Calculated properties

We ran PBEsol on carbon dioxide [#5] (under biaxial strain of -4.5% in the (001) plane) and found that its mean atomic volume is 8.7 Å³/atom. Measurements on unstrained CO2 (Pa-3) find a volume of 14.82 Å³/atom (150 K, diffraction).
When Ge3N4 [P31c] is calculated with PBE, the formation energy from the elements is 0.00 eV per atom. In the lab, Ge3N4 (phase not stated) shows a formation enthalpy of -65.3 kJ/mol (298 K).
When In$_{2}$NPSr$_{4}$ [#38] is calculated with r²SCAN (remark: doubtful: the average over energy may be far from the value at the Fermi level itself, and can even change the other way), the mean density of states in a window of roughly ±0.2 eV centred on E$_{F}$ is 0.460 states/eV per atom.
We ran PBEsol on C$_{2}$In$_{2}$Mn$_{3}$Ru$_{3}$ [#99] (+2.4% shear deformation between [001] and [110]) and found that its net spin moment is 0.70 μ_B/atom.
We ran PBEsol on ordered RuGe$_{0.75}$Sn$_{0.25}$ [#146] (under biaxial strain of +0.8% in the (0001) plane) and found that its strain energy is 1.805 meV atom⁻¹ and its mean biaxial stress (tension positive) is 2.775 GPa.
We ran r²SCAN on Ba$_{3}$LiN [#194] and found that its formation energy from the elements is -0.39 eV per atom.
We ran r²SCAN on ordered Hg$_{0.25}$Cd$_{0.75}$S$_{0.5}$Se$_{0.5}$ [#25] and found that its mean atomic volume is 27.3 Å³/atom.
We ran r²SCAN on Ti$_{3}$Zn [#221] and found that its B$_{0}$ is 116 GPa.
When 4H-SiC [P63mc] is calculated with PET-MAD-S 1.6 (machine-learned potential) (remark: without LO-TO splitting), the ω$_{max}$(Γ) is 907 cm⁻¹. Measurements on SiC (3-layer polytype, F-43m) find a highest zone-centre phonon of 795 cm⁻¹ (Raman).
When Cu$_{2}$KSe$_{2}$ [#139] is calculated with PBEsol, the mass density is 5.188 g/cm³, the mean distance to the closest neighbouring atom is 2.625 Å, the unit-cell parameter a is 3.875 Å, the lattice constant c is 13.82 Å and the ⟨d$_{NN}$⟩ (K site, 8-fold coordination) is 3.379 Å.
When CdH$_{2}$O$_{4}$Si [#6] is calculated with MACE-MPA-0 (machine-learned potential) (remark: without LO-TO splitting), the ω$_{max}$(Γ) is 2896 cm⁻¹.
We ran LDA on ordered Hf$_{0.5}$Ti$_{0.5}$B [#11] (under biaxial strain of -1% in the (001) plane) and found that its mean density of states in a window of roughly ±0.2 eV centred on E$_{F}$ is 0.515 states/eV per atom, its strain energy is 3.450 meV atom⁻¹ and its mean biaxial stress (tension positive) is -5.049 GPa.
We ran r²SCAN on a 2D form of iron(II) selenide (remark: doubtful) and found that its vacuum work function is 4.47 eV.
We ran r²SCAN on ordered Mg$_{0.2}$Zn$_{0.8}$O [#160] (under biaxial strain of +1% in the (0001) plane, other dimensions fixed) and found that its m$_{e}$* is 0.22 m0.
We ran MACE-MPA-0 (machine-learned potential) on B82 InNi$_{2}$ (at 4 GPa) and found that its mean atomic volume is 13.7 Å³/atom. Experimentally, InNi2 (P63/mmc) at ambient pressure has a volume of 12.97 Å³/atom (diffraction).
We ran PBE on PbGe7 [Pmm2] and found that its mean atomic volume is 26.1 Å³/atom.